| Compound | Space group | measured | Theory | Result |
|---|---|---|---|---|
| half-Heusler MgPdSb | F-43m | - | r2SCAN+rVV10 | formation enthalpy -0.7 eV per atom |
| Ir₂BaP₂ | I4/mmm, no. 139 | volume = 19.58 Å³/atom (diffraction) | r²SCAN | mean atomic volume 20 A^3/atom |